PBE run on Ti2VTa2C5 [R-3m, #166] finished: density of states within about 0.4 eV of the Fermi level = 0.333 states/eV per atom
PBEsol run on La2Ag4MgIn [P4/mmm] finished: density of states within about 0.4 eV of the Fermi level = 0.617 states/eV per atom
PBEsol run on L12 Ag3In, neutral vacant silver site, 32-atom cell (remark: doubtful) finished: density of states within about 0.4 eV of the Fermi level = 0.326 states/eV per atom
r2SCAN run on Ti8Si7Ge [C2/m, #12], neutral vacant titanium site (site 3 of 3), 32-atom cell finished: density of states within about 0.4 eV of the Fermi level = 0.564 states/eV per atom
r2SCAN run on HfTiGa2As2 [C2], Zr substituting for Ti, 1 in 6 finished: density of states within about 0.4 eV of the Fermi level = 0.298 states/eV per atom
PBE run on MoVS3Te [P3m1, #156] finished: density of states within about 0.4 eV of the Fermi level = 0.391 states/eV per atom, spin polarisation near the Fermi level = -28.96 %, largest spin moment on one atom = 0.693 μB
rSCAN run on BaPd2As2 [P2/m, #10], neutral barium self-interstitial, 30-atom cell finished: density of states within about 0.4 eV of the Fermi level = 0.365 states/eV per atom
r2SCAN+D3(BJ)-ATM run on ScAgGe [P31m], neutral Ag interstitial, 27-atom cell finished: density of states within about 0.4 eV of the Fermi level = 0.328 states/eV per atom
PBE run on BaPbGe2 [C2/m] (remark: doubtful) finished: density of states within about 0.4 eV of the Fermi level = 0.462 states/eV per atom
PBE run on Ba2IrO4 [I4/mmm, #139] finished: density of states within about 0.4 eV of the Fermi level = 0.461 states/eV per atom
rVV10 run on WMoGeSi3 [Cm, #8], substitutional gallium impurity at the germanium site, 25% Ga finished: density of states within about 0.4 eV of the Fermi level = 0.224 states/eV per atom
LAK run on Sn4Ge3Si3 [Imm2] finished: density of states within about 0.4 eV of the Fermi level = 0.049 states/eV per atom
PBE run on ScTi3N4 [Pm-3m], Al substituting for Ti, 1 in 12 finished: density of states within about 0.4 eV of the Fermi level = 0.376 states/eV per atom
PBE run on MoSn3O8 [Cmmm, #65], substitutional phosphorus impurity at the oxygen site (site 1 of 3), 12.5% P finished: density of states within about 0.4 eV of the Fermi level = 0.163 states/eV per atom
PBEsol run on cubic BaMoO3, neutral vacant oxygen site, 40-atom cell finished: density of states within about 0.4 eV of the Fermi level = 0.408 states/eV per atom
r2SCAN run on HfNbAlC [P-3m1, #164], substitutional scandium impurity at the hafnium site, 12.5% Sc finished: density of states within about 0.4 eV of the Fermi level = 0.318 states/eV per atom
r2SCAN+SOC run on ThAl2Pt [Cmcm, #63] finished: density of states within about 0.4 eV of the Fermi level = 0.556 states/eV per atom
PBEsol run on B2 TaMo, substitutional zirconium impurity at the tantalum site, 1 in 16 finished: density of states within about 0.4 eV of the Fermi level = 0.721 states/eV per atom
MS2 run on Ti2Ta2NbVC6 [Amm2, #38] finished: density of states within about 0.4 eV of the Fermi level = 0.382 states/eV per atom
r2SCAN+rVV10 run on FeCr2O4 [Fd-3m, #227], neutral lithium interstitial, 28-atom cell finished: density of states within about 0.4 eV of the Fermi level = 0.178 states/eV per atom, spin polarisation near the Fermi level = 94.10 %, net spin moment of the cell = 9 μB, largest spin moment on one atom = 3.150 μB
PBEsol run on Mg3ZnIn2 [P-62m, #189], neutral vacant indium site, 36-atom cell finished: density of states within about 0.4 eV of the Fermi level = 0.397 states/eV per atom
vdW-DF2 run on NbWSSe3 [P3m1, #156], neutral vacant selenium site (site 1 of 3), 24-atom cell (remark: doubtful) finished: density of states within about 0.4 eV of the Fermi level = 0.255 states/eV per atom
vdW-DF run on HfMoN2 [P3, #143], neutral vacant molybdenum site (3-fold site), 36-atom cell finished: density of states within about 0.4 eV of the Fermi level = 0.287 states/eV per atom
r2SCAN+SOC run on ZnSiBi2 [I-42d, #122] finished: density of states within about 0.4 eV of the Fermi level = 0.086 states/eV per atom
vdW-DF-C09 run on In3B2AlSb6 [P2, #3] finished: density of states within about 0.4 eV of the Fermi level = 0.077 states/eV per atom
PBEsol run on TiIrO4 [Cmmm, #65], substitutional indium impurity at the iridium site, 1 in 4 finished: density of states within about 0.4 eV of the Fermi level = 0.367 states/eV per atom
PW91 run on CSi7 [R3m, #160], substitutional hydrogen impurity at the carbon site, 1 in 4 (remark: doubtful: the average over energy may be far from the value at the Fermi level itself, and can even change the other way) finished: density of states within about 0.4 eV of the Fermi level = 0.076 states/eV per atom
LDA run on TiMoTe4 [P-6m2], neutral F interstitial, under +1.5% of biaxial strain in the (0001) plane, 24-atom cell finished: density of states within about 0.4 eV of the Fermi level = 0.389 states/eV per atom
PBE run on fluorite-type PtAl2 [Fm-3m, #225], substitutional lead impurity at the aluminum site, 1 in 16 finished: density of states within about 0.4 eV of the Fermi level = 0.388 states/eV per atom
r2SCAN run on Hf3Co2Ge3 [Cmcm] finished: density of states within about 0.4 eV of the Fermi level = 0.629 states/eV per atom
PBEsol run on pyrolusite (MnO2) finished: density of states within about 0.4 eV of the Fermi level = 0.267 states/eV per atom, largest spin moment on one atom = 2.136 μB [measured: ordered moment 2.34 μB (for Mn)]
RPBE run on CoNiIn2 [P4/mmm] finished: density of states within about 0.4 eV of the Fermi level = 0.561 states/eV per atom, spin polarisation near the Fermi level = -11.09 %, largest spin moment on one atom = 0.763 μB